GaAlO3 (gallium aluminum oxide) (space group R3) | HSE06@PBE | calculated E_gap: 5.70 eV; vs experiment: GaAlO3 (alloy, R-3c): band gap 6.45 eV (film, XPS energy-loss onset)
InAlBi2 intermetallic (space group R3m) | PBEsol | mean atomic volume: 34.7 Å³/atom
PbSnI6 (lead tin iodide) (space group R3), under uniaxial strain of -0.8% in the [11-20] direction | PBE0@PBE | calculated minimum direct band gap: 2.114 eV
In2GaAlO6 (indium gallium aluminum oxide) (space group P-6m2), under uniaxial strain of -0.8% in the [0001] direction | HSE06@PBE | calculated E_gap: 3.18 eV
ScSb3Se4Te2 (space group R3m), +0.5% biaxial strain in the (0001) plane | LDA | mean atomic volume: 26.9 Å³/atom
cobalt ferrite (CoFe2O4) (space group F-43m) | PBE | mean atomic volume: 10.5 Å³/atom
ZnCdSi2O6 (space group R3) | PBE+D3(BJ) (remark: doubtful) | hole effective mass (harmonic mean over directions): 2.067 mₑ
PbCdO2 (lead cadmium oxide) (space group P4mm) | LDA (remark: doubtful: it includes the strain energy of another functional's geometry) | formation energy: -1.06 eV atom⁻¹